BiSbO4 (space group I41/amd) (on the lattice of BiVO4) was studied in GGA-PBEsol, where its elastic stiffness coefficient c44 equals 21.29 GPa.
Within r²SCAN, V5Ta4 (space group No. 164) (on the lattice of Ta4Nb5) (remark: doubtful) is found to have an elastic stiffness coefficient c44 of 37.63 GPa, a ν_VRH of 0.282, a polycrystalline P-wave velocity of 3.647 km s⁻¹, a shear sound speed (polycrystalline) of 2.010 km s⁻¹ and a θ_D from elastic constants of 254.4 K.
WFeIr2 (space group P4/mmm) (on the lattice of NbFeIr2) was studied in r²SCAN (remark: doubtful), where its elastic stiffness coefficient c44 equals 168.9 GPa, its ν_VRH equals 0.263, its polycrystalline P-wave velocity equals 5.080 km s⁻¹, its shear sound speed (polycrystalline) equals 2.881 km s⁻¹ and its θ_D from elastic constants equals 391.0 K.
Within MACE-MPA-0 (machine-learned potential), Ni3Co3W2 (space group No. 155) is found to have an elastic stiffness coefficient c44 of 98.21 GPa, a ν_VRH of 0.369, a polycrystalline P-wave velocity of 5.514 km s⁻¹, a shear sound speed (polycrystalline) of 2.512 km s⁻¹ and a θ_D from elastic constants of 367.7 K.
Sr2PdLi (space group P4/mmm) was studied in PET-MAD-S 1.6 (machine-learned potential), where its elastic stiffness coefficient c44 equals 11.50 GPa, its ν_VRH equals 0.280, its polycrystalline P-wave velocity equals 3.144 km s⁻¹, its shear sound speed (polycrystalline) equals 1.739 km s⁻¹ and its θ_D from elastic constants equals 184.9 K.
SnZn2Co4Fe (space group No. 123) was studied in MACE-MPA-0 (machine-learned potential), where its elastic stiffness coefficient c44 equals 108.9 GPa, its ν_VRH equals 0.345, its polycrystalline P-wave velocity equals 5.344 km s⁻¹, its shear sound speed (polycrystalline) equals 2.598 km s⁻¹ and its θ_D from elastic constants equals 372.8 K.
Sn2Pb2S3Se (space group No. 166) was studied in PET-OMAD-S (machine-learned potential), where its elastic stiffness coefficient c44 equals 45.68 GPa, its ν_VRH equals 0.299, its polycrystalline P-wave velocity equals 3.551 km s⁻¹, its shear sound speed (polycrystalline) equals 1.901 km s⁻¹ and its θ_D from elastic constants equals 215.2 K.
Ge2SnS2Te (space group P3m1) was studied in PET-MAD-S 1.6 (machine-learned potential), where its elastic stiffness coefficient c44 equals 28.65 GPa, its ν_VRH equals 0.226, its polycrystalline P-wave velocity equals 3.270 km s⁻¹, its shear sound speed (polycrystalline) equals 1.947 km s⁻¹ and its θ_D from elastic constants equals 218.8 K.
Within PET-OMat-S (machine-learned potential), Zr4CuAl (space group P4/mmm) is found to have an elastic stiffness coefficient c44 of 64.63 GPa, a ν_VRH of 0.331, a polycrystalline P-wave velocity of 4.804 km s⁻¹, a shear sound speed (polycrystalline) of 2.414 km s⁻¹ and a θ_D from elastic constants of 295.9 K.
Within r²SCAN, Zn3MgS4 (space group No. 215) is found to have an elastic stiffness coefficient c44 of 42.92 GPa, a ν_VRH of 0.317, a polycrystalline P-wave velocity of 5.655 km s⁻¹, a shear sound speed (polycrystalline) of 2.927 km s⁻¹ and a θ_D from elastic constants of 357.5 K.
ZnTe (space group P6422) was studied in vdW-DF2, where its elastic stiffness coefficient c44 equals 17.12 GPa, its ν_VRH equals 0.263, its polycrystalline P-wave velocity equals 3.337 km s⁻¹, its shear sound speed (polycrystalline) equals 1.892 km s⁻¹ and its θ_D from elastic constants equals 202.1 K. Experimentally, ZnTe (F-43m) has a Poisson's ratio of 0.3 (isotropic average of measured elastic constants), a longitudinal speed of sound of 3.8 km/s (298 K) and a Debye temperature of 225 K (from low-temperature elastic constants, on a single crystal).
Within SevenNet-l3i5 (machine-learned potential), CdSc2Zr (space group P4/mmm) is found to have an elastic stiffness coefficient c44 of 30.81 GPa, a ν_VRH of 0.331, a polycrystalline P-wave velocity of 3.831 km s⁻¹, a shear sound speed (polycrystalline) of 1.927 km s⁻¹ and a θ_D from elastic constants of 224.8 K.
Within Stillinger-Weber (force field), Cd2HgSe3 (space group P3m1) is found to have an elastic stiffness coefficient c44 of 24.11 GPa, a ν_VRH of 0.284, a polycrystalline P-wave velocity of 3.664 km s⁻¹, a shear sound speed (polycrystalline) of 2.011 km s⁻¹ and a θ_D from elastic constants of 220.2 K.
Al3Au5 (space group No. 123) was studied in MACE-MPA-0 (machine-learned potential), where its elastic stiffness coefficient c44 equals 32.00 GPa, its ν_VRH equals 0.409, its polycrystalline P-wave velocity equals 3.575 km s⁻¹, its shear sound speed (polycrystalline) equals 1.403 km s⁻¹ and its θ_D from elastic constants equals 184.9 K.
BiCu2Ca2Sb (space group No. 115) was studied in SevenNet-0 (machine-learned potential), where its elastic stiffness coefficient c44 equals 14.61 GPa, its ν_VRH equals 0.338, its polycrystalline P-wave velocity equals 3.400 km s⁻¹, its shear sound speed (polycrystalline) equals 1.681 km s⁻¹ and its θ_D from elastic constants equals 193.9 K.
ZrBi2PbO6 (space group No. 146) was studied in MACE-MPA-0+D3(BJ) (machine-learned potential), where its elastic stiffness coefficient c44 equals 25.48 GPa, its ν_VRH equals 0.390, its polycrystalline P-wave velocity equals 3.433 km s⁻¹, its shear sound speed (polycrystalline) equals 1.461 km s⁻¹ and its θ_D from elastic constants equals 195.1 K.